According to r²SCAN+D3(BJ), ruthenium(III) iodide (P6₃/mcm, hexagonal) (shear strain of +3% between the [0001] and [11̄00] directions) has a calculated band gap of 0.00 eV.
According to PBEsol, Mg₄CeNdSi₄ (I4/mmm, tetragonal) has a calculated band gap of 0.00 eV.
As measured, unstrained PdS (P42/m) has a band gap of 1.6 eV. At the HSE06 level, tetragonal palladium sulfide (uniaxial strain ε = +2.4% along [100]) shows a calculated band gap of 0.84 eV.
According to HISS, V₇Pd₉ (I4/mmm, tetragonal) has a calculated band gap of 0.00 eV.
According to AM05, VCr₂GaB₄ (Pmmm, orthorhombic) has a calculated band gap of 0.00 eV.
At the HSE06 level, Ti₃Si (Cmcm, orthorhombic) shows a calculated band gap of 0.00 eV.
At the HSE06 level, MnPt2Ni8 (C2/m) shows a calculated band gap of 0.00 eV.
At the r2SCAN level, Mn₅Pt₄Au (P4/mmm, tetragonal) (antiferromagnetic order between adjacent (110) planes) shows a calculated band gap of 0.00 eV.
According to r2SCAN, Y₆AsS₄ (Cmcm, orthorhombic) has a calculated band gap of 0.00 eV.
Measurements on CdSiAs2 (I-42d) at ambient pressure find a band gap of 1.55 eV. According to SCAN+rVV10, chalcopyrite CdSiAs2 (I-42d) (at 4 GPa) has a calculated band gap of 1.23 eV.
According to PBEsol, Np₂Rh₂Sn (P4/mbm, tetragonal) (uniaxial strain ε = +1% along [001]) has a calculated band gap of 0.00 eV.
At the HSE06 level, LiCdInTe₂Se (P1, triclinic) (P1 ordering, 50% unlike pairs) shows a calculated band gap of 1.49 eV.